DFT results

According to DFT (PBE), the point defect Va_O⁰ (site 1 of 6) in HfZr₃O₈ [Amm2, no. 38] (24-atom cell, from the pure elements) has a defect formation energy of 5.85 eV.

At the DFT (PBE) level, a sheet of AlCl3 shows an ionization energy of 7.96 eV.

At the r2SCAN+rVV10 level, a two-dimensional crystal of Ge₂Sb₂Se₅ [P3̄m1, no. 164] (1 layer) shows a mean nearest-neighbour distance of 2.787 Å, a distance between the outermost atomic planes of 13.34 Å and a unit-cell edge length a of 3.989 Å.

At the DFT (PBEsol) level, the point defect Zr_Hf⁰ (next to 2 S and 4 Se) in a sheet of Hf₂ZrS₃Se₃ (27-atom cell) shows an electron affinity (EA) of 5.16 eV.

At the DFT (PBE) level, the Fe (001) surface [Fd3̄m, no. 227] (4.4 Å film) shows a magnetic moment per atom of 2.75 μB/atom.

According to optB88-vdW, the Ti₃CN₂ (101̄0) surface [P3̄m1, no. 164] (10.5 Å film) (remark: doubtful: it includes the strain energy of another functional's geometry) has a surface energy σ of 3.31 J m-2.

At the PET-OMAD-S (machine-learned potential) level, the hexagonal Rb₃Sb (0001) surface [P6₃/mmc, no. 194] (5.6 Å film) shows a surface energy σ of 0.16 J m-2.

At the DFT (PBEsol) level, the RbAuI₃ (010) surface [C2/m, no. 12] (11.8 Å film) shows a surface energy σ of 0.13 J m-2.

At the PBE+D3(BJ) level, a neutral W vacancy (next to 4 S and 2 Se) in W2Mo2S7Se [Cm] (24-atom cell, from the pure elements) shows a defect formation energy of 5.61 eV.

According to DFT (PBE), the (001) surface of InAlO3 [C2/m] (11.7 Å film) has an ionization energy of 6.33 eV.

At the DFT-LDA level, the (10-10) surface of TiO [P-62m] (11.4 Å film) shows a WF of 3.89 eV. As measured, TiO (phase not stated) has a work function of 4.7 eV (photoemission spectroscopy).

According to r2SCAN meta-GGA, the brookite TiO₂ (010) surface [Pbca, no. 61] (9.3 Å film) has an electron affinity (EA) of 5.29 eV. Measurements on TiO2 (phase not stated) find an electron affinity of 4.1 eV (from conduction band minimum versus vacuum).

According to DFT (PBEsol), the point defect Va_Te⁰ in alpha-GeTe (32-atom cell) (remark: doubtful) has a calculated maximum bandgap in the neighbourhood of the Fermi energy of 0.364 eV and a calculated occupied-unoccupied gap of 0.364 eV. As measured, undoped GeTe (R3m) has an optical gap of 0.8 eV (crystalline, approximate absorption edge, probably Burstein-shifted above the true gap).

According to mBJ, Zn5S2Se2Te [I-4m2] has a calculated maximum bandgap in the neighbourhood of the Fermi energy of 2.445 eV and a calculated occupied-unoccupied gap of 2.445 eV.

According to DFT (PBE), Si₂CGe [P3m1, no. 156] has an E_f of 0.36 eV atom⁻¹.

According to HSE06+D3(BJ), SrCaH4 [Pmc21] has a calculated smallest direct gap of 4.910 eV.

According to PBE+D3(BJ), a sheet of MoTe2 [P21/m] (2 layers) has a WF of 4.44 eV. Experimentally, MoTe2 (1T' (monoclinic), P21/m) has a work function of 4.5 eV (film, UPS).

According to DFT (PBEsol), a neutral O vacancy (4-fold site) in Ba2LaNbO6 [C2/m] (40-atom cell, from the pure elements) has a defect formation energy of 6.30 eV.

According to DFT (PBE), the InGa₂PAs₂ (100) surface [I4̄m2, no. 119] (6.1 Å film) has an ionization energy of 4.91 eV.

According to DFT (PBE), In₃P₂As [Cm, no. 8] (remark: doubtful: it includes the strain energy of another functional's geometry) has an E_f of -0.23 eV atom⁻¹.

At the DFT (PBEsol) level, the point defect Mn_Cd in Cd₂SSe [P4̄m2, no. 115] (25% Mn) shows a total magnetization of the cell of 5 μ_B and a maximum local spin moment of 3.989 μ_B.

At the PBE+D3(BJ) level, Pb₂Mg₄I₁₁Br [Pm, no. 6] shows an energy of mixing ΔE_mix (reference states: PbMg₂I₆ and PbMg₂Br₆, both in space group R3m) of 1.709 meV/atom.

According to DFT (PBEsol), Ba₂PCl [R3̄m, no. 166] has a volume per atom of 34.2 A^3/atom. When Ba2PCl (R-3m) is measured, the volume is 35.15 Å³/atom (diffraction).

At the PET-OMat-S (machine-learned potential) level, Zn₅S₃SeTe [Imm2, no. 44] shows a polycrystalline shear modulus in the Voigt-Reuss-Hill approximation of 28.63 GPa, an isotropic Young's modulus in the Voigt–Reuss–Hill (VRH) scheme of 74.02 GPa, a Poisson's ratio from the Hill-averaged bulk and shear moduli of 0.293, a longitudinal wave velocity of the polycrystalline aggregate of 4.595 km s⁻¹, an isotropic aggregate V_S of 2.488 km s⁻¹ and a Debye temperature (elastic) of 292.3 K.